K2NiF4-type La<sub>2</sub>NiO<sub>4</sub> / HISS / V/N: 13.3 A^3/atom; vs measured: volume 13.61 Å³/atom (diffraction)
C18H12F4 [P-1] / rVV10 (remark: doubtful: the cell isn't fully relaxed) / V/N: 9.9 A^3/atom; vs measured: volume 10.41 Å³/atom (183 K, diffraction)
MgO10 [P4/mmm] / r²SCAN+D3(BJ) / V/N: 10.4 A^3/atom
wolframite NiWO<sub>4</sub>, +1.5% strain applied along the [010] axis / r²SCAN / V/N: 10.7 A^3/atom; vs measured: unstrained NiWO4 (P2/c): volume 10.65 Å³/atom (diffraction)
NiPt<sub>6</sub>In intermetallic [P4/mmm], +1% (100) biaxial strain / r²SCAN / V/N: 15.3 A^3/atom
magnesium tin sulfide (Mg<sub>2</sub>SnS<sub>4</sub>) [Fd-3m] / r²SCAN / V/N: 21.1 A^3/atom
zirconium molybdenum oxide (ZrMo<sub>2</sub>O<sub>8</sub>) [C2/m], +0.8% strain applied along the [001] axis / rev-vdW-DF2 / V/N: 15.2 A^3/atom; vs measured: unstrained ZrMo2O8 (C2/c): volume 13.00 Å³/atom (diffraction)
C2GeSi [R3m] / r²SCAN / V/N: 12.3 A^3/atom
Na2SiSe3 [Cmc21] / SCAN (remark: doubtful: the cell isn't fully relaxed) / V/N: 27.5 A^3/atom
TaMo<sub>8</sub> intermetallic [I4/mmm], external pressure of 3 GPa / r²SCAN / V/N: 15.7 A^3/atom
C<sub>15</sub>Bi<sub>2</sub>O<sub>15</sub>W<sub>3</sub> [P-1], external pressure of 0.5 GPa / rVV10 (remark: doubtful: the cell isn't fully relaxed) / V/N: 16.4 A^3/atom; vs measured: C15Bi2O15W3 (P-1) at ambient pressure: volume 17.61 Å³/atom (diffraction)
Au<sub>4</sub>Ag intermetallic [I4/m] / EAM (force field) / V/N: 16.8 A^3/atom